First-principles data

Formula	Symmetry	Case	Theory	Remark	Mean atomic volume [Å³/atom]	experiment
spinel Sn3N4	Fd-3m	-	PBEsol	-	13.1	-
HfTa2NbC4	P2/m	-	PET-OMAD-S (machine-learned potential)	-	11.2	-
Ti2SiPb	P-6m2	-	PBEsol	-	19.2	-
alpha-potassium acid fluoride	-	under uniaxial strain of -0.75% in the [110] direction	LDA	-	12.2	unstrained KHF2 (I4/mcm): volume 13.68 Å³/atom (diffraction)
MgZnAsCl	P3m1	-	PBEsol	doubtful: the cell's symmetry or starting geometry may have kept it from a lower structure	25.5	-
In5Al2P2As5	R3m	under uniaxial strain of +2% in the [0001] direction	PBEsol	-	26.1	-
β-stannous selenide	-	-	LDA	-	25.1	SnSe (Fm-3m): volume 27.27 Å³/atom (diffraction)
alpha-Ta2C	P-3m1	+1% biaxial strain in the (0001) plane	PBE	-	14.2	unstrained Ta2C (P-3m1): volume 13.77 Å³/atom (293 K, diffraction)
Lu2MnAlO6	P4/mmm	-	LDA	-	9.6	-
HfMoNbN3	Imm2	-	PET-OMat-S (machine-learned potential)	-	11.1	-
TaWAs2Cl2	P-6m2	pressure: 4 GPa	optB88-vdW	-	18.3	-
Au3In	Fm-3m	-	PET-OMat-S (machine-learned potential)	-	18.9	Au3In (Pmmn): volume 17.98 Å³/atom (diffraction)
LaIrSi3	I4mm	-1% (001) biaxial strain	PBEsol	-	17.5	unstrained LaIrSi3 (I4mm): volume 17.99 Å³/atom (diffraction)
MgAlCH	P4/mmm	under uniaxial strain of -1.5% in the [110] direction	SevenNet-0 (machine-learned potential)	doubtful: it relaxed to a cell whose proportions differ from the given one's by over 8%	9.5	-
ScInN2	Cm	under uniaxial strain of -2.4% in the [100] direction	PET-OMAD-S (machine-learned potential)	-	11.8	-
MgCd4Se2Te3	I-4m2	under uniaxial strain of -0.75% in the [110] direction	PET-OMAD-S (machine-learned potential)	-	31.2	-
WS3	P6/mmm	at 2 GPa	PET-OMAD-S (machine-learned potential)	-	26.3	-
AuCuCd4Sn4	C2	-	MACE-MPA-0 (machine-learned potential)	-	24.2	-
rhenium diboride (ReB2)	Pmmn	-	RPBE	-	9.3	ReB2 (P63/mmc): volume 9.08 Å³/atom (diffraction)
rorisite (CaFCl)	-	-	SevenNet-l3i5 (machine-learned potential)	-	17.8	volume 17.23 Å³/atom (diffraction)
La2Zr2O7	Cmc21	-	PBEsol	-	14.6	La2Zr2O7 (Fd-3m): volume 14.35 Å³/atom (diffraction)
TaWAl10	P312	under uniaxial strain of +2.4% in the [11-20] direction	r2SCAN	-	15.7	-
Pb3Si3N8	Pm	-	PBEsol	-	13.8	-
SnGe7Si4	P3m1	-	GFN1-xTB (tight binding)	-	24.1	-
VTaNbC3	I4mm	-	LDA	-	10.2	-
YScAlN3	I4mm	-	PET-OMAD-S (machine-learned potential)	-	11.6	-
rhombohedral potassium metaniobate	-	-	PBE	-	13.4	KNbO3 (P4mm): volume 12.98 Å³/atom (diffraction)
ZnSiN2	R3m	-	r2SCAN	-	10.5	-
W3MoGeSi7	Cm	-	SevenNet-l3i5 (machine-learned potential)	-	13.9	-
gamma-nickel	-	pressure: 4.5 GPa	LDA	-	9.8	Ni (Fm-3m) at ambient pressure: volume 10.94 Å³/atom (diffraction)
Zn3SSeTe	P3m1	-	PBEsol	-	18.9	-
Ti3CrMo2N6	P-6	+0.75% (0001) biaxial strain	PBEsol	-	10.1	-